Computed values

[PBEsol] Fe2CoGa (space group F-43m): average volume per atom = 11.2 Å³/atom [experimental value: Fe2CoGa (Fm-3m): volume 11.99 Å³/atom (diffraction)]
[PBE] triclinic potassium tetraborate (K2B4O7) (space group #2): average volume per atom = 12.5 Å³/atom [experimental value: volume 11.92 Å³/atom (diffraction)]
[r2SCAN+rVV10] jeppeite (potassium hexatitanate) (space group #12): average volume per atom = 12.6 Å³/atom [experimental value: volume 12.73 Å³/atom (diffraction)]
[LDA] FeAl (space group Pm-3m): average volume per atom = 11.2 Å³/atom [experimental value: volume 12.32 Å³/atom (diffraction)]
[r2SCAN-L] D024 HfPd3 (space group P63/mmc): average volume per atom = 16.1 Å³/atom [experimental value: volume 15.57 Å³/atom (diffraction)]
[PBEsol] monoclinic hexaindium heptasulfide (In6S7) (space group #11): average volume per atom = 22.6 Å³/atom [experimental value: volume 22.86 Å³/atom (diffraction)]
[r²SCAN] SiI4 (space group Pa-3): average volume per atom = 46.6 Å³/atom [experimental value: volume 42.98 Å³/atom (diffraction)]
[vdW-DF2] cubic rubidium tetrahydroborate (space group #216): average volume per atom = 14.3 Å³/atom
[r²SCAN] L21 Co2TiSn: average volume per atom = 13.9 Å³/atom [experimental value: volume 13.96 Å³/atom (diffraction)]
[vdW-DF3-opt2] monoclinic sodium hexatitanate (Na2Ti6O13) (space group #12): average volume per atom = 12.2 Å³/atom [experimental value: volume 12.20 Å³/atom (diffraction)]
[BEEF-vdW] hafnium indium carbide MAX phase: average volume per atom = 17.9 Å³/atom
[r2SCAN0] iodargyrite (silver(I) iodide): average volume per atom = 35.8 Å³/atom [experimental value: volume 34.03 Å³/atom (diffraction)]